{"formula": "TiO2-II", "sg": "Pbcn", "xc": "GW (G0W0@r2SCAN)", "computed bandgap [eV]": 4.13, "observed": "TiO2 (Pbcn): band gap 3.18 eV (powder, nanostructure, valence-loss EELS and UV-VIS diffuse reflectance)"}
{"formula": "Ni2GaSi (nickel gallium silicide)", "sg": "#123", "case": "(110) surface, 5.9 Å film", "xc": "HSE06", "density of states N(E) averaged over approximately EF ± 0.2 eV [states/eV per atom]": 0.312}
{"formula": "GeSi11", "sg": "#21", "case": "neutral Li interstitial (Li_{i}), 24-atom cell, Ge-rich", "xc": "HSE06", "remark": "doubtful: it includes the strain energy of another functional's geometry", "defect formation energy [eV]": 0.52}
{"formula": "intermetallic NiSn", "case": "(11-20) film, about 14 Å thick, with Al for the outermost Sn", "xc": "LDA", "work function [eV]": 4.32}
{"formula": "SrHOBr", "sg": "#186", "xc": "MS-PBEl", "harmonic average of the effective mass of holes over crystal directions [m_0]": 1.441}
{"formula": "CsLaTe2 (cesium lanthanum telluride)", "sg": "#160", "case": "S-on-Te substitution (S_{Te}) (site 1 of 2), 1 in 14", "xc": "HSE06", "computed maximum gap around the Fermi energy [eV]": 2.516, "computed ε(lowest unoccupied) − ε(highest occupied) [eV]": 2.516}
{"formula": "In5GaPSb5", "sg": "#8", "case": "neutral In-site vacancy (V_{In}) (site 1 of 5), 36-atom cell, from the pure elements", "xc": "optB88-vdW", "remark": "doubtful: it includes the strain energy of another functional's geometry", "defect formation energy [eV]": 1.35}
{"formula": "CsRbV2N4", "sg": "F-43m", "xc": "MACE-MPA-0 (machine-learned potential)", "polycrystalline shear modulus in the Voigt-Reuss-Hill approximation [GPa]": 26.66, "VRH Young's modulus [GPa]": 73.87, "highest zone-center phonon frequency of the computed cell [cm^-1]": 948.0, "νH": 0.385, "longitudinal acoustic velocity (polycrystalline average) [km s⁻¹]": 5.768, "transverse acoustic velocity vT in polycrystalline form [km s⁻¹]": 2.491}
{"formula": "intermetallic Co3NiCu4", "sg": "#156", "case": "Mn-on-Co substitution (Mn_{Co}) (site 1 of 3), 8.33% Mn", "xc": "r2SCAN", "density of states N(E) averaged over approximately EF ± 0.4 eV [states/eV per atom]": 0.645, "spin polarization around the Fermi energy [%]": -51.20, "M_tot per cell [μ_B]": 24.92, "highest spin moment of any atom [μ_B]": 3.506}
{"formula": "Sc7Ge2Te2", "sg": "#44", "xc": "r2SCAN+rVV10", "E_f [eV per atom]": -0.95}
{"formula": "BiSbSi2O7", "sg": "#5", "xc": "SevenNet-0+D3(BJ) (machine-learned potential)", "remark": "doubtful: the cell and its end members may not have kept one structure", "energy relative to the composition-weighted average of Bi2Si2O7 and Sb2Si2O7 in their C2/m forms [meV atom⁻¹]": -7.832}
{"formula": "GaSc2Al2N5 (gallium scandium aluminum nitride)", "sg": "#12", "xc": "PET-MAD-S 1.6+D3(BJ) (machine-learned potential)", "Debye temperature from elastic wave velocities [K]": 919.0}